Crystal	Space group	measured	Method	Result
HfAs2	Pnma	-	r²SCAN	wavelength (dip in reflectance) 610 nm; reflectance (dip in reflectance) 49 %
trigonal Tm2O2(CN2)	P-3m1	-	r²SCAN	electrons per atom (filled shells, Tm 5d) 1.2; band centre from the valence band top (filled shells, Tm 5d) -3.06 eV; electrons per atom (filled shells, C 2p) 1.9; band centre from the valence band top (filled shells, C 2p) -4.60 eV; electrons per atom (filled shells, O 2p) 4.9; band centre from the valence band top (filled shells, O 2p) -2.24 eV
C6ON4	P21/c	volume = 14.86 Å³/atom (100 K, diffraction)	r²SCAN+rVV10	volume 13.9 Å³/atom
theta-Ni2Si	P63/mmc	-	r²SCAN	field gradient Vzz (Si) 3.72 ×10²¹ V/m²; field gradient's asymmetry (Si) 0.00
ZnGaAlF6	P312	-	r²SCAN	electrons per atom (filled shells, Zn 3d) 10; band centre from the valence band top (filled shells, Zn 3d) -4.27 eV; electrons per atom (filled shells, Ga 4s) 1.9; band centre from the valence band top (filled shells, Ga 4s) -1.18 eV; electrons per atom (filled shells, Ga 4p) 0.4; band centre from the valence band top (filled shells, Ga 4p) -4.25 eV
Sb2(SO4)3	P21/c	volume = 12.96 Å³/atom (diffraction)	r²SCAN	volume 14.9 Å³/atom
orthorhombic MnSO3·3H2O	P212121	-	r²SCAN+U+rVV10	mean electron mass 1.90 m_e
La2Pd4ZnP3	P-4m2	-	r²SCAN	permittivity at 633 nm (ε1) 0.81; permittivity at 633 nm (ε2) 13
tetragonal UCu2Si2	I4/mmm	-	r²SCAN	sizes of spin moments (with spin-orbit coupling, U) 2.17 μB
cubic K2LaPuO6	Fm-3m	-	r²SCAN shifted to the HSE06 gap	onset of direct absorption at 10 per μm 3.55 eV; direct absorption at 589 nm 0.00 per μm; efficiency of an ideal solar cell 0.5 μm thick by direct absorption 1.5 %
hexagonal VMoIr6	P-6m2	-	r²SCAN	nearest neighbours (Mo–Ir) 2.69 Å; nearest neighbours (V–Ir) 2.69 Å
monoclinic nickel digermanide	C2/m	-	r²SCAN	field gradient Vzz (Ni) -1.02 ×10²¹ V/m²; field gradient's asymmetry (Ni) 0.17; quadrupole coupling size (Ni) 3.98 MHz; highest NQR line (Ni) 2.00 MHz